DFT results

Calculations on Zr2Mn5Sn3 (space group P3m1) with DFT (r2SCAN) yield an enthalpy of formation of -0.16 eV per atom.
Calculations on alpha-aluminium arsenate(01-12) surface with DFT (r2SCAN) yield a specific surface energy of 0.86 J m-2.
Calculations on the (112) surface of NaCo9Si4 (space group I4/mcm) with DFT (r2SCAN) yield a specific surface energy of 2.00 J m-2.
Calculations on Bi3GaSe6 (space group P2_1/m) with r2SCAN+rVV10 yield an enthalpy of formation of -0.45 eV per atom.
Calculations on indium bismuthide (space group P4/nmm) with r2SCAN+rVV10 yield a total magnetic moment per atom of 0.00 Bohr magnetons per atom.
Calculations on TiV2O6 (space group P-1) with r2SCAN+U yield an enthalpy of formation of -2.73 eV per atom.
Calculations on Mn6O6TeF6 (space group R-3) with DFT (r2SCAN) yield a bulk modulus B of 111 GPa.
With r2SCAN+U, we obtain for Cu3Nb2O8 (space group P-1) a calculated smallest direct gap of 1.91 eV. When Cu3Nb2O8 (P-1) is measured, the band gap is 2.5 eV (film, 145 nm, 295 K, UV-vis absorption edge).